Computed values

| Compound | Space group | System | Theory | Remark | Cell volume per atom [Å3/atom] | lab value |
|---|---|---|---|---|---|---|
| Ta₂O₅ | Pmm2, No. 25 | -2.4% uniaxial strain along [010] | PBEsol | - | 12.2 | unstrained Ta2O5 (Pmmm): volume 12.73 Å³/atom (diffraction) |
| alpha-quartz GeO₂ | P3₂21, No. 154 | - | rigid-ion Morse (force field) | - | 16.6 | volume 13.54 Å³/atom (298 K, diffraction) |
| Mg3ZnO4 | Cmmm | - | r2SCAN | - | 9.4 | - |
| ordered Sn₀.₇₅Si₀.₂₅O₂ | P2, No. 3 | +2% uniaxial strain along [100] | PBEsol | - | 10.9 | - |
| rock-salt NbC | Fm3̄m, No. 225 | - | PBEsol | - | 11.0 | volume 11.16 Å³/atom (diffraction) |
| Pb₂SO₅ | C2/m, No. 12 | -1% uniaxial strain along [010] | MACE-MPA-0 (machine-learned potential) | - | 16.7 | unstrained Pb2SO5 (C2/m): volume 15.61 Å³/atom (diffraction) |
| TaNb₂CN₂ | P3m1, No. 156 | +0.5% biaxial strain in the (0001) plane | MACE-MPA-0 (machine-learned potential) | - | 11.3 | - |
| ordered LiGa₀.₅Al₀.₅Ge | P4̄m2, No. 115 | - | PET-OMat-S (machine-learned potential) | - | 18.3 | - |
| defect chalcopyrite CdGa₂Se₄ | I4̄, No. 82 | - | LDA | - | 24.6 | volume 25.28 Å³/atom (diffraction) |
| ordered PtS₀.₇₅Se₁.₂₅ | P3m1, No. 156 | -2.4% biaxial strain in the (0001) plane | rev-vdW-DF2 | - | 19.9 | - |
| ordered Ba₀.₅Sr₀.₅ZrO₃ | R3m, No. 160 | +0.75% biaxial strain in the (0001) plane | MACE-MPA-0 (machine-learned potential) | - | 15.3 | - |
| BaTiO₃ | Amm2, No. 38 | - | rigid-ion Morse (force field) | doubtful | 12.8 | volume 12.85 Å³/atom (diffraction) |
| ordered RbCl₀.₅I₀.₅ | R3̄m, No. 166 | - | r2SCAN | - | 42.8 | - |
| MgZn₅O₆ | P3m1, No. 156 | - | PBE | - | 12.4 | - |
| ordered Cd₀.₅Zn₀.₅Se₀.₅S₀.₅ | Pmm2, No. 25 | - | PBE | - | 24.7 | - |
| HfRe₂ | P6₃/mmc, No. 194 | - | r2SCAN | - | 17.1 | - |